formula	symmetry	system	functional	remark	result	experiment
Ni₄Al₃Sn	Im3̄m, no. 229	-	PET-OMat-S (machine-learned potential)	-	lowest ω_opt(Γ) (< 0 if imaginary) 86.36 cm-1	-
GaBNSb	R3m	at 3 GPa	DFT-PBEsol	-	density of electronic states g(E) within roughly 0.2 eV on either side of the Fermi level 0.141 states/eV per atom	-
Li2GaAlO4	C2221	+2% biaxial strain in the (001) plane	SevenNet-0+D3(BJ) (machine-learned potential)	-	volume per atom 11 A^3/atom	-
tantalum(IV) oxide	Pbca, no. 61	-	DFT-PBE	-	E_f -2.5 eV atom⁻¹	-
ordered Ge₀.₇₅Si₀.₂₅	P6̄m2, no. 187	ε = +2% along [0001], all other strain components zero	PET-OMAD-S (machine-learned potential)	-	E_strained − E_unstrained 4.035 meV per atom; applied uniaxial stress (σ > 0 for tension) 2.849 GPa	-
Sn3Ge3As8	R3	-	DFT-PBE	-	lowest ω_opt(Γ) (< 0 if imaginary) 32.40 cm-1	-
PbTi₂SnS₆	P4/mmm, no. 123	-	DFT-PBE	doubtful	density of electronic states g(E) within roughly 0.2 eV on either side of the Fermi level 0.311 states/eV per atom	-
manganese monoselenide	R3̄m, no. 166	at a pressure of 2 GPa	DFT-PBE	-	a-axis length 3.787 Å; c lattice constant 9.234 Å; density ρ 5.817 g/cc; avg. NN distance rNN 2.674 Å; min. Se–1NN distance 2.674 Å; first-shell Se bond distance (max.) 2.674 Å	MnSe (cubic, Fm-3m) at ambient pressure: density 5.45 g/cm³ (298 K)
tellurium disulfide	P4₃2₁2, no. 96	-	DFT-PBE	-	lowest ω_opt(Γ) (< 0 if imaginary) 36.48 cm-1	-
ordered Rb₀.₄K₀.₆Cl	C2/m, no. 12	biaxially strained by +1% in the (001) plane	DFT-PBEsol	-	first-shell Rb bond distance (max.) 3.374 Å; strain perpendicular to the (001) plane -0.859 %	-
TaNbW2	F-43m	-	PW91	-	E_f -0.1 eV atom⁻¹	-
wurtzite cadmium(II) selenide	-	-	DFT-r2SCAN	without LO-TO splitting	ω_max(Γ) 185 cm-1	-
zinc germanium dinitride	R3m, no. 160	uniaxial [0001] strain of +2%	MACE-MPA-0+D3(BJ) (machine-learned potential)	-	volume per atom 12 A^3/atom	unstrained ZnGeN2 (Pna21): volume 11.40 Å³/atom (diffraction)
Hf2ZrSe4Te2	P3m1	-	r2SCAN+D3(BJ)	-	a-axis length 3.815 Å; c lattice constant 19.20 Å; density ρ 6.991 g/cc; avg. NN distance rNN 2.742 Å; min. Te–1NN distance 2.852 Å; first-shell Te bond distance (max.) 2.853 Å	-
GaS	P63/mmc	started as NiAs type	optB88-vdW	-	volume per atom 19 A^3/atom	-
ordered MoS₁.₇₅Se₀.₂₅	P3m1, no. 156	at a pressure of 2 GPa	GFN1-xTB (tight binding)	doubtful: it relaxed to a cell whose proportions differ from the given one's by over 8%	harmonic average of the effective mass of holes over crystal directions 0.996 m₀	-
fluorite-type cobalt disilicide	Fm3̄m, no. 225	biaxially strained by +3% in the (001) plane	DFT-PBEsol	-	volume per atom 13 A^3/atom	unstrained CoSi2 (Fm-3m): volume 12.87 Å³/atom (diffraction)
PtMn₂	Immm, no. 71	-	PET-OMat-S (machine-learned potential)	not the ground state	polycrystalline shear modulus in the Voigt-Reuss-Hill approximation 61.33 GPa; E_Hill 165.2 GPa; ν_VRH 0.347; longitudinal sound speed in the polycrystalline material 4.715 km/s; transverse sound velocity vt of the polycrystalline aggregate 2.284 km/s; Debye temperature (elastic) 314.4 K	-
SbB₂N₃	Fmm2, no. 42	-	rev-vdW-DF2	-	E_f -0.3 eV atom⁻¹	-
CdHgZn3S5	R3m	-	HSEsol	-	computed bandgap energy 1.7 eV	-
In5GaAs6	P31m	-	DFT-r2SCAN	-	polycrystalline shear modulus in the Voigt-Reuss-Hill approximation 30.63 GPa; E_Hill 78.43 GPa; C11 104.0 GPa; C12 42.71 GPa; C13 30.26 GPa	-
InGaAsSb	P3m1	-	DFT (LDA)	-	volume per atom 28 A^3/atom	-
ScZnInC₂	P4̄m2, no. 115	-	DFT-HSE06	-	computed bandgap energy 1.2 eV	-
ordered Cd₀.₅Hg₀.₅Se	P3m1, no. 156	biaxially strained by -1.5% in the (112̄0) plane	Stillinger-Weber (force field)	-	volume per atom 27 A^3/atom	-
GaSc3O6	R3	+2% biaxial strain in the (0001) plane, other dimensions held	DFT-r2SCAN	-	harmonic average of the effective mass of holes over crystal directions 1.243 m₀; E_strained − E_unstrained 12.92 meV per atom; avg. in-plane stress (+ = tension) 9.241 GPa	-
Si7C3Ge4	R3m	-	DFT-PBE	-	density of electronic states g(E) within roughly 0.4 eV on either side of the Fermi level 0.129 states/eV per atom	-
AlInP2	P4/mmm	-	DFT (LDA)	doubtful	average electron speed at the Fermi level 5.687 10⁵ m/s	-
Cs2PdBr3Cl	Amm2	-	optB88-vdW	-	lowest ω_opt(Γ) (< 0 if imaginary) 53.95 cm-1	-
B2 cobalt monoaluminide	Pm3̄m, no. 221	-	DFT-PBEsol	-	volume per atom 11 A^3/atom	-
ZrSiCSn	P3m1, no. 156	-	LAK	doubtful: the cell's symmetry or starting geometry may have kept it from a lower structure	density of electronic states g(E) within roughly 0.2 eV on either side of the Fermi level 0.467 states/eV per atom	-
AsSbSe₂Te	-	sheet	PBE+D3	-	computed bandgap energy 0.5 eV	-
lithium metatantalate	C2/c, no. 15	-	DFT-PBE	-	E_f -2.7 eV atom⁻¹	LiTaO3 (hexagonal, R3c): formation enthalpy -1419.2 kJ/mol (298 K)